PtNiAl2 (Pmn21) | PET-MAD-S 1.6 (machine-learned potential) | volume: 13.8 Å³/atom
fcc lead, at 2 GPa | MEAM (force field) | volume: 29.1 Å³/atom; vs lab value: Pb (Fm-3m) at ambient pressure: volume = 30.32 Å³/atom (diffraction)
AgCu (No. 123), +3% uniaxial strain along [001] | EAM (force field) | volume: 14.8 Å³/atom
copper aluminum oxide (No. 99) | PBEsol+U (remark: doubtful) | volume: 10.3 Å³/atom; vs lab value: CuAlO2 (R-3m): volume = 10.04 Å³/atom (diffraction)
MgCoO2 (No. 156) | DFT (PBE) (remark: not the ground state) | volume: 12.0 Å³/atom
InB2As3 (No. 187) | PBE+D3(BJ) | volume: 18.3 Å³/atom
In2CeAs2 (P-3m1) | DFT (PBE) | volume: 26.9 Å³/atom
MoZrSe4 (No. 187), -2% biaxial strain in the (0001) plane | DFT-LDA | volume: 21.1 Å³/atom
Na5Cl3Br2 (No. 71) | DFT (PBEsol) | volume: 23.5 Å³/atom
InGa2As3 (No. 186) | SevenNet-l3i5 (machine-learned potential) | volume: 25.8 Å³/atom
Li3Ag3Sn2 (No. 160), +0.5% uniaxial strain along [1-100] | r2SCAN meta-GGA | volume: 17.8 Å³/atom
delta-niobium nitride | MACE-MPA-0 (machine-learned potential) | volume: 11.0 Å³/atom; vs lab value: volume = 10.57 Å³/atom (diffraction)
aluminum thiophosphate (No. 23) | r²SCAN+D3(BJ) | volume: 24.2 Å³/atom; vs lab value: AlPS4 (P222): volume = 23.99 Å³/atom (diffraction)
hcp Co (P63/mmc) | MEAM (force field) | volume: 11.1 Å³/atom; vs lab value: volume = 11.08 Å³/atom (diffraction)
rutile titanium dioxide (No. 136), -1% uniaxial strain along [100] | DFT (PBEsol) | volume: 10.3 Å³/atom; vs lab value: unstrained TiO2 (P42/mnm): volume = 10.40 Å³/atom (diffraction)
vacancy-ordered double perovskite Rb2TiCl6 (Fm-3m) | PET-OMAD-S (machine-learned potential) | volume: 27.0 Å³/atom; vs lab value: volume = 27.13 Å³/atom (diffraction)
LiRh2As (No. 225), at 3 GPa | DFT (PBEsol) | volume: 12.4 Å³/atom
ferric arsenate (No. 63) | MACE-MPA-0 (machine-learned potential) | volume: 12.3 Å³/atom; vs lab value: FeAsO4 (P21/c): volume = 12.36 Å³/atom (diffraction)
SiGeO4 (No. 4) | DFT (PBEsol) | volume: 15.6 Å³/atom
PdFe (No. 221) | r²SCAN+rVV10 (remark: not the ground state) | volume: 13.9 Å³/atom
Co5Cu (No. 164), -0.8% biaxial strain in the (0001) plane | MACE-MPA-0 (machine-learned potential) | volume: 10.9 Å³/atom
21R-silicon carbide (No. 160) | GFN1-xTB (tight binding) | volume: 11.3 Å³/atom; vs lab value: SiC (P3m1): volume = 10.33 Å³/atom (diffraction)
Sr2ZrHfO6 (No. 123) | DFT (PBEsol) | volume: 13.9 Å³/atom
AlB7N8 (No. 44) | PET-OMat-S+D3(BJ) (machine-learned potential) | volume: 9.3 Å³/atom